{"compound": "trigonal Ta2Al2Li2O9", "space_group": "P-3c1", "method": "r2SCAN", "mean atomic volume [Å³/atom]": 9.7}
{"compound": "orthorhombic BAsO3", "space_group": "P212121", "method": "HSE06+D3", "mean atomic volume [Å³/atom]": 12.8}
{"compound": "orthorhombic Hf2ScN2", "space_group": "Immm", "method": "r2SCAN", "mean atomic volume [Å³/atom]": 14.0}
{"compound": "tetragonal AlGaZnSiN4", "space_group": "I-4", "method": "HSE06", "mean atomic volume [Å³/atom]": 10.5}
{"compound": "AlAsO4", "space_group": "I41md", "method": "r2SCAN", "mean atomic volume [Å³/atom]": 9.0, "experiment": "AlAsO4 (P3121): volume 13.66 Å³/atom (diffraction)"}
{"compound": "trigonal Ti3LaSr2O9", "space_group": "P-3c1", "method": "r2SCAN", "mean atomic volume [Å³/atom]": 12.0}
{"compound": "W4GeSi7", "space_group": "P4/mmm", "method": "r2SCAN", "mean atomic volume [Å³/atom]": 13.8}
{"compound": "trigonal ErSiS", "space_group": "P3m1", "method": "r2SCAN", "mean atomic volume [Å³/atom]": 20.3}
{"compound": "orthorhombic Mg7Dy", "space_group": "Cmcm", "method": "r2SCAN", "mean atomic volume [Å³/atom]": 23.8}
{"compound": "orthorhombic Al3LiSi6", "space_group": "Pmma", "method": "r2SCAN", "mean atomic volume [Å³/atom]": 18.5}
{"compound": "rhombohedral TiHfPb2O6", "space_group": "R3m", "method": "HSE06", "mean atomic volume [Å³/atom]": 13.3}
{"compound": "tetragonal ZrScP2", "space_group": "P4/mmm", "method": "r2SCAN", "mean atomic volume [Å³/atom]": 18.6}
{"compound": "tetragonal MoIr2O6", "space_group": "P42/mnm", "method": "r2SCAN+U", "mean atomic volume [Å³/atom]": 10.9}
{"compound": "CsPbF3", "space_group": "Amm2", "method": "r2SCAN+rVV10", "mean atomic volume [Å³/atom]": 21.8, "experiment": "CsPbF3 (Pm-3m): volume 22.12 Å³/atom (diffraction)"}
{"compound": "hexagonal Ni4PrB", "space_group": "P6/mmm", "method": "r2SCAN", "mean atomic volume [Å³/atom]": 12.8}
{"compound": "trigonal Ca2Ba", "space_group": "P-3m1", "method": "r2SCAN", "mean atomic volume [Å³/atom]": 49.3}
{"compound": "monoclinic Nb5Ta2Zr5O5N15", "space_group": "Cm", "method": "r2SCAN", "mean atomic volume [Å³/atom]": 13.4}
{"compound": "monoclinic Si3B4O12", "space_group": "C2", "method": "r2SCAN+rVV10", "mean atomic volume [Å³/atom]": 11.1}
{"compound": "Lu5YN4", "space_group": "P-3m1", "method": "r2SCAN", "mean atomic volume [Å³/atom]": 16.7}
{"compound": "Ruddlesden-Popper ZrBa2O4", "method": "r2SCAN+rVV10", "mean atomic volume [Å³/atom]": 16.8, "experiment": "volume 17.16 Å³/atom (diffraction)"}
{"compound": "tetragonal Cu2TlRbGe2S6", "space_group": "P4cc", "method": "HSE06", "mean atomic volume [Å³/atom]": 26.0}
{"compound": "monoclinic B3ON2H", "space_group": "Cm", "method": "r2SCAN+rVV10", "mean atomic volume [Å³/atom]": 9.6}
{"compound": "monoclinic Ni4CuO8", "space_group": "Cm", "method": "r2SCAN+U", "mean atomic volume [Å³/atom]": 9.5}
{"compound": "monoclinic MnCuGd2O6", "space_group": "P21/m", "method": "r2SCAN+U", "mean atomic volume [Å³/atom]": 11.2}